We ran DFT-LDA on Ga6TeSe2S3 (Cm) and found that its calculated smallest valence-to-conduction band gap at the same k-point is 0.815 eV.
We ran r²SCAN on cubic strontium titanate (under biaxial strain of +2% in the (001) plane) and found that its calculated smallest valence-to-conduction band gap at the same k-point is 2.497 eV. When unstrained SrTiO3 (cubic perovskite, Pm-3m) is measured, the smallest direct gap is 3.75 eV (Γ-Γ).
We ran GFN1-xTB (tight binding) on ST12 germanium and found that its calculated smallest valence-to-conduction band gap at the same k-point is 0.600 eV.
We ran GGA-PBEsol on cubic Hg2Ta2O7 (Fd-3m, cubic) and found that its calculated smallest valence-to-conduction band gap at the same k-point is 1.011 eV.
When monoclinic Ga6AlSb2As5 (Cm, monoclinic) is calculated with PBEsol0, the calculated smallest valence-to-conduction band gap at the same k-point is 1.291 eV.
When rhombohedral ScY2AlO6 (R3, rhombohedral) is calculated with HSE, the calculated smallest valence-to-conduction band gap at the same k-point is 6.500 eV.
We ran LAK on rhombohedral MgZn5Te6 (R3, rhombohedral) and found that its calculated smallest valence-to-conduction band gap at the same k-point is 2.162 eV.
We ran HSE06@PBE on monoclinic MgZnSn2O6 (Cm, monoclinic) and found that its calculated smallest valence-to-conduction band gap at the same k-point is 3.406 eV.
When tetragonal SnGeO4 (I-4, tetragonal) (lattice fixed to that of SnSiO4) is calculated with PBE+D3, the calculated smallest valence-to-conduction band gap at the same k-point is 2.946 eV.
We ran r²SCAN on orthorhombic InS (Pnnm) (+4.5% shear strain between [100] and [001]) and found that its calculated smallest valence-to-conduction band gap at the same k-point is 1.980 eV. As measured, unstrained InS (orthorhombic, Pnnm) has a smallest direct gap of 2.58 eV (single crystal, 10 K, optical absorption).
When monoclinic Mo4SSe7 (Pm, monoclinic) (under biaxial strain of -1.5% in the (001) plane) is calculated with HSE06@PBE, the calculated smallest valence-to-conduction band gap at the same k-point is 1.443 eV.
We ran HSE06@PBE on rhombohedral InAl2P3 (R3, rhombohedral) and found that its calculated smallest valence-to-conduction band gap at the same k-point is 2.544 eV.
We ran GGA-PBEsol on orthorhombic KBiHf2O6 (Pmm2, orthorhombic) (external pressure of 7.5 GPa) and found that its calculated smallest valence-to-conduction band gap at the same k-point is 3.701 eV.
When rhombohedral ScBN2 (R3m, rhombohedral) (lattice fixed to that of InBN2) is calculated with HSE, the calculated smallest valence-to-conduction band gap at the same k-point is 3.874 eV.
We ran r2SCAN+rVV10 on a sheet of BiSb3Se2Te4 (+1.6% uniaxial strain in its plane, at right angles to a shortest lattice vector) and found that its calculated smallest valence-to-conduction band gap at the same k-point is 1.048 eV.
When rhombohedral Na2Li2OS (R-3m, rhombohedral) is calculated with WC, the calculated smallest valence-to-conduction band gap at the same k-point is 1.834 eV.
We ran r2SCAN+D3(BJ) on trigonal Se (P3221) (+1.6% uniaxial strain along [11-20]) and found that its calculated smallest valence-to-conduction band gap at the same k-point is 0.726 eV. Measurements on unstrained Se (P3221) find a smallest direct gap of 1.95 eV (at an unstated temperature).
We ran PBE+D3 on trigonal In3GaTeSe3 (P3m1, trigonal) (+2.25% [11-20]/[1-100] shear strain) and found that its calculated smallest valence-to-conduction band gap at the same k-point is 0.167 eV.
When cubic Li3NbS4 (P-43m, cubic) is calculated with GGA-PBEsol, the calculated smallest valence-to-conduction band gap at the same k-point is 3.064 eV.
We ran GW (G₀W₀@PBEsol) on 3C-SiC (F-43m) (at 2 GPa) and found that its calculated smallest valence-to-conduction band gap at the same k-point is 5.602 eV. Experiment gives SiC (cubic, F-43m) at ambient pressure a smallest direct gap of 6.0 eV (300 K).
We ran WC on Ge2SiN4 (Imma) (started as Imma (form 1)) and found that its calculated smallest valence-to-conduction band gap at the same k-point is 2.297 eV.
When B-α cesium tin iodide is calculated with AM05, the calculated smallest valence-to-conduction band gap at the same k-point is 0.204 eV.
We ran GGA-PBEsol on tetragonal YSiGeTaO8 (I-4m2, tetragonal) and found that its calculated smallest valence-to-conduction band gap at the same k-point is 3.553 eV.
We ran GGA-PBE on tetragonal Cd2ZnSe3 (I-4m2, tetragonal) (under biaxial strain of +3% in the (001) plane) and found that its calculated smallest valence-to-conduction band gap at the same k-point is 0.537 eV. Experimentally, unstrained Cd2ZnSe3 (alloy, P63mc) has a band gap of 1.99 eV (295 K, photoluminescence).